Crystal, Symmetry, Case, Functional, Result, expt.
monoclinic SrNbS2, "C2/c, No. 15", -, r2SCAN meta-GGA, formation energy from the elements -1.54 eV per atom, -
monoclinic Fe2OF3, "P21, No. 4", -, r2SCAN+U, formation energy from the elements -2.29 eV per atom, -
hexagonal LaCd3As3, "P63/mmc, No. 194", -, r2SCAN meta-GGA, V/N 26.5 Å³ per atom, -
tetragonal SrAl2Te4, "I422, No. 97", -, r2SCANh, calculated E_g 2.42 eV, -
orthorhombic Gd3ScS6, "Pmn21, No. 31", -, DFT (PBE), maximum on-site magnetic moment 6.91 Bohr magnetons; net magnetization 0.38 T; energy by which FM order is favored over the best competing order -3 meV per magnetic atom, -
cubic CsK2Sb, -, -, r2SCAN meta-GGA, D_calc 3.43 g/cm³; signed distance to the hull of all other phases (positive above) -25 meV atom⁻¹; cohesive energy per atom 1.80 eV per atom, -
rhombohedral SrNb2V2O11, "R-3m, No. 166", -, r2SCAN meta-GGA, D_calc 3.82 g/cm³; signed distance to the hull of all other phases (positive above) 5 meV atom⁻¹; cohesive energy per atom 6.32 eV per atom, -
orthorhombic SrPbCu2O4, "Imm2, No. 44", -, HSE06 hybrid DFT, calculated E_g (direct) 1.72 eV, -
hexagonal LaF4, "P-6, No. 174", -, r2SCAN meta-GGA, magnetic moment 0.00 Bohr magnetons per atom, -
CaCO3, P212121, -, r2SCAN meta-GGA, formation energy from the elements -2.42 eV per atom, "CaCO3 (limestone (calcite), R-3c): formation enthalpy -1206.9 kJ/mol (298.15 K)"
orthorhombic LuTeF7, "Cmme, No. 67", -, r2SCAN+D4, V/N 14.2 Å³ per atom, -
CeFe5P3, Cmcm, -, DFT (PBE), V/N 13.2 Å³ per atom, -
CsSrAs, P4/nmm, start: HSE06, G0W0 from HSE06, lowest direct HSE06+G0W0 bandgap 2.48 eV; G0W0 offset of the lowest direct gap above the band gap (HSE06 starting point) 0.17 eV, -
orthorhombic K3CoO2(O2), "Pmma, No. 51", -, HSE06 hybrid DFT, calculated E_g (direct) 1.65 eV; D_calc 2.47 g/cm³, -
hexagonal TiMoB4, "P6/mmm, No. 191", compare: mixture, RPBE against the same mixture, RPBE energy relative to the mixture of competing phases 64 meV atom⁻¹, -
β-tridymite-type BeF2, -, temperature: 800, "PET-MAD, by heating in classical dynamics", lowest temperature at which the thermally averaged structure changes symmetry on heating in MD with a foundation-model potential 175 K, -
rhombohedral LaGaO3, -, -, HSE06 hybrid DFT, calculated E_g (direct) 5.73 eV, "LaGaO3 (orthorhombic perovskite, Pnma): band gap 4.4 eV"
alpha-CdSO4, Pmn21, -, r2SCAN+rVV10, V/N 12.0 Å³ per atom, volume 12.12 Å³/atom (diffraction)
hexagonal PdAu2Bi3, "P63mc, No. 186", -, r2SCAN meta-GGA, K_0 81 GPa, -
rhombohedral ordered Sr2NI0.5Br0.5, "R-3m, No. 166", -, r2SCAN+rVV10, D_calc 4.79 g/cm³; signed distance to the hull of all other phases (positive above) 1 meV atom⁻¹; cohesive energy per atom 3.99 eV per atom, -
monoclinic Fe9Ge3O16, "C2, No. 5", -, r2SCAN meta-GGA, D_calc 5.54 g/cm³; cohesive energy per atom 5.12 eV per atom; density of states at the Fermi level 0.081 per eV per atom, -
zinc blende CdSe, "F-43m, No. 216", -, HSE06 hybrid DFT, calculated E_g (direct) 1.52 eV, "band gap 1.7 eV (zincblende, 300 K)"
tetragonal SrCoCl4, "I41/a, No. 88", -, r2SCAN+U, maximum on-site magnetic moment 2.62 Bohr magnetons; net magnetization 0.00 T; energy by which FM order is favored over the best competing order -2 meV per magnetic atom, -
rhombohedral Na2MnScO3F, "R3m, No. 160", -, r2SCAN+U, maximum on-site magnetic moment 3.95 Bohr magnetons; net magnetization 0.00 T; energy by which FM order is favored over the best competing order -152 meV per magnetic atom, -